Task: estimate the DFT-PBE result for the (11-20) surface of SnSiC2 [R3m] (5.0 Å film).
Answer: E_vac − E_CBM 4.60 eV

Task: estimate the PBEsol+D3(BJ) result for the (100) surface of In5P3Sb2 [Imm2] (4.3 Å film).
Answer: E_vac − E_CBM 3.49 eV

Q: What does DFT-r2SCAN give for a (11-20) film of GaAlN2 (about 8 Å thick, with Sc for the outermost Ga)?
A: The E_vac − E_CBM is 1.76 eV.

Q: What does rev-vdW-DF2 give for a sheet of GeSb2SeTe3 [R3m] (1 layer) (remark: doubtful)?
A: The E_vac − E_CBM is 5.03 eV.

Q: What does HSEsol give for a (11-20) film of LiGaTe2 (about 11 Å thick (on the ordered crystal's own axes), with Se for the outermost Te)?
A: The E_vac − E_CBM is 4.34 eV.

Task: estimate the HSE06+D3(BJ) result for a (001) film of SnO2 (about 8 Å thick, with S for the outermost O).
Answer: E_vac − E_CBM 5.51 eV

Task: estimate the DFT-PBEsol result for the (010) surface plane of InGa₂Al₃N₆ [Cm, #8] (4.8 Å thin film).
Answer: E_vac − E_CBM 4.24 eV

Task: estimate the r2SCAN+D3(BJ) result for a sheet of Sn₂SSe₂Te [Pm, #6] (1-layer-thick film) (remark: doubtful).
Answer: E_vac − E_CBM 5.47 eV

Task: estimate the r2SCAN+D3(BJ) result for a sheet of BiSbTe₃ [R3m, #160] (2L) (remark: doubtful).
Answer: E_vac − E_CBM 4.38 eV

Task: estimate the revPBE result for the (010) surface plane of HfTiS₄ [Pc, #7] (18.6 Å thin film).
Answer: E_vac − E_CBM 5.13 eV

Q: What does PBEsol+D3(BJ) give for the (110) surface plane of LaSO [Cmce, #64] (13.4 Å thin film)?
A: The E_vac − E_CBM is 1.88 eV.

Q: What does DFT (LDA) give for the (112̄0) surface plane of 15R-zinc sulphide (5.7 Å thin film)?
A: The E_vac − E_CBM is 3.59 eV.
Experimentally, ZnS (phase not stated) has an electron affinity of 3.9 eV (300 K).

Task: estimate the DFT-PBE result for the (110) surface plane of cubic mercury telluride [F4̄3m, #216] (7.1 Å thin film).
Answer: E_vac − E_CBM 4.22 eV
In the lab, HgTe (F-43m) shows an electron affinity of 5.5 eV.

Q: What does HSE06@PBE give for the (110) surface of zinc-blende GaAs [F-43m] (4.1 Å film)?
A: The E_vac − E_CBM is 3.42 eV.
In the lab, the (110) surface of GaAs (F-43m) shows an electron affinity of 4.07 eV (single crystal, (110) face, photoelectric threshold minus gap).

Task: estimate the WC result for the (100) surface plane of cotunnite (lead(II) chloride) [Pnma, #62] (11.3 Å thin film).
Answer: E_vac − E_CBM 2.70 eV

Task: estimate the DFT-HSE06 result for the (100) surface plane of tetragonal tungsten(VI) oxide [P4/ncc, #130] (5.2 Å thin film).
Answer: E_vac − E_CBM 5.21 eV
Experimentally, WO3 (P21/c) has an electron affinity of 6.4 eV.

Task: estimate the DFT (LDA) result for a sheet of alpha-germanium selenide (1-layer-thick film).
Answer: E_vac − E_CBM 3.71 eV
As measured, GeSe (Pnma) has an electron affinity of 4.27 eV (ionisation energy less the band gap).

Q: What does DFT (LDA) give for the (11-20) surface of NbSiC2 [R3m] (6.4 Å film)?
A: The E_vac − E_CBM is 4.39 eV.

Q: What does DFT-HSE06 give for the (112̄0) surface plane of TiSiC₂ [P3m1, #156] (8.0 Å thin film)?
A: The E_vac − E_CBM is 3.26 eV.

Q: What does PBE0@PBE give for the (110) surface plane of rock-salt aluminum nitride (12.9 Å thin film)?
A: The E_vac − E_CBM is 2.83 eV.
Experimentally, AlN (phase not stated) has an electron affinity of 1.9 eV (clean surface, approximate).

Q: What does DFT-PBEsol give for the (112̄0) surface plane of B₂NP [R3m, #160] (7.3 Å thin film)?
A: The E_vac − E_CBM is 4.92 eV.

Task: estimate the DFT (LDA) result for the (0001) surface plane of α-quartz germania (9.6 Å thin film).
Answer: E_vac − E_CBM 5.09 eV

Task: estimate the DFT-PBEsol result for a (111) film of cesium hexachlorogermanate (Cs₂GeCl₆) (thickness ≈ 11 Å, Li substituted for the outermost Cs).
Answer: E_vac − E_CBM 5.72 eV

Task: estimate the DFT (LDA) result for the (112̄0) surface plane of Pb₅S₃SeTe [R3m, #160] (8.6 Å thin film).
Answer: E_vac − E_CBM 3.85 eV

Q: What does DFT-PBEsol give for a sheet of Ga6Te2SSe3 (remark: doubtful)?
A: The E_vac − E_CBM is 3.64 eV.

Q: What does r2SCAN+rVV10 give for the (010) surface plane of TaVO₅ [P2₁/m, #11] (7.5 Å thin film)?
A: The E_vac − E_CBM is 4.95 eV.

Q: What does HSE06@PBE give for the (100) surface plane of Cd₂ZnSSe₂ [I4̄m2, #119] (4.2 Å thin film)?
A: The E_vac − E_CBM is 3.46 eV.

Q: What does HSE06@PBE give for the (100) surface plane of RbO [Immm, #71] (12.5 Å thin film)?
A: The E_vac − E_CBM is 0.85 eV.

Task: estimate the PBE+U+D3(BJ) result for the (0001) surface of InCu3O2 [R-3m] (13.1 Å film).
Answer: E_vac − E_CBM 3.69 eV

Q: What does DFT-PBEsol give for the (112̄0) surface plane of CdHg₂Te₃ [P3m1, #156] (6.9 Å thin film)?
A: The E_vac − E_CBM is 4.05 eV.

Q: What does HSE06@PBE give for the (101̄0) surface plane of wurtzite gallium nitride [P6₃mc, #186] (11.2 Å thin film)?
A: The E_vac − E_CBM is 3.89 eV.
In experiments on the (10-10) surface of GaN (P63mc), the electron affinity is 4.06 eV ((10-10) face, scanning tunnelling spectroscopy in vacuum).

Task: estimate the DFT (LDA) result for a sheet of InGa2Al3Te6 (remark: doubtful).
Answer: E_vac − E_CBM 3.68 eV